Computed values

In6P3AsSb2 (space group P3m1) by PET-OMAD-S (machine-learned potential) => volume 29 Å³/atom
SrCaC₄N₄S₄ (space group C2, no. 5) by PBEsol => volume 18 Å³/atom
AlSb, at 2 GPa by HSE06 => volume 28 Å³/atom; vs lab value: AlSb (F-43m) at ambient pressure: volume 28.86 Å³/atom (diffraction)
Pt₄AgTiCu₄ (space group Pmmm, no. 47), -4.5% biaxial strain in the (100) plane by HSE06 => volume 14 Å³/atom
SrTi₂Ir₃ (space group P4/mmm, no. 123) by r2SCAN => volume 17 Å³/atom
Hg₈S₇Se (space group P3m1, no. 156) by r2SCAN => volume 26 Å³/atom
ZnCrP2O7 (space group P1) by PBEsol => volume 11 Å³/atom
ZrAuAl (space group P6̄m2, no. 187) by PBEsol => volume 18 Å³/atom
CeSnO4 (space group P4/mmm), -4.5% biaxial strain in the (001) plane by r2SCAN+D3(BJ)-ATM => volume 11 Å³/atom
LaRu₂As₂ (space group I4/mmm, no. 139) by r2SCAN+rVV10 => volume 19 Å³/atom
YTlSnI₆ (space group P312, no. 149) by PET-OMat-S (machine-learned potential) => volume 48 Å³/atom
Sc₃HfZr₂Ir₆ (space group C2/m, no. 12) by HISS => volume 17 Å³/atom
TaPt2 (space group Cmcm) by MACE-MPA-0 (machine-learned potential) => volume 16 Å³/atom; vs lab value: volume 15.90 Å³/atom (diffraction)
double perovskite Ba₂ScSbO₆ by WC => volume 14 Å³/atom
Ir₅Al₄Ge (space group P4/mmm, no. 123), -2% uniaxial strain along [110] by MACE-MPA-0 (machine-learned potential) => volume 14 Å³/atom
CoNiCuAl₃ (space group P3m1, no. 156), -0.8% biaxial strain in the (11-20) plane by SevenNet-0 (machine-learned potential) => volume 12 Å³/atom
SrPdAg4 (space group P-6m2) by HISS+SOC => volume 21 Å³/atom
Cd₄BiTeSBr (space group I4̄m2, no. 119) by rVV10 => volume 27 Å³/atom
VNi (space group P2₁/m, no. 11), +0.8% uniaxial strain along [010] by HSE06 => volume 12 Å³/atom
ScW₂B₆ (space group P6/mmm, no. 191) by PET-OMat-S (machine-learned potential) => volume 9 Å³/atom
Mg₄SSe₂Te (space group C2/m, no. 12) by PBEsol => volume 21 Å³/atom
NiAl5 (space group I4/mcm) by SevenNet-l3i5 (machine-learned potential) => volume 16 Å³/atom
LuSc₃S₃O₄ (space group Amm2, no. 38) by PBEsol => volume 14 Å³/atom
antiperovskite Ca₃AuN by optB88-vdW => volume 22 Å³/atom; vs lab value: volume 22.42 Å³/atom (diffraction)
BaCd2N2 (space group P-3m1) by r2SCAN => volume 18 Å³/atom
TiNbMoCu₅ (space group P4/mmm, no. 123) by HSEsol => volume 13 Å³/atom
CuGa₃As₂Se₂ (space group P4̄m2, no. 115), at 4.5 GPa by OFR2 => volume 21 Å³/atom
InGa2AlAs4 (space group I-4) by PET-OMat-S+D3(BJ) (machine-learned potential) => volume 24 Å³/atom
Ga₄Sb₃As (space group Cm, no. 8) by HSE06 => volume 27 Å³/atom
Ir₂Si (space group Fm3̄m, no. 225) by HSE06 => volume 15 Å³/atom
CoPt₂NiSi₂ (space group R3m, no. 160) by optB88-vdW => volume 14 Å³/atom
TaPtAl (space group F4̄3m, no. 216), -1.2% uniaxial strain along [110] by PBEsol => volume 18 Å³/atom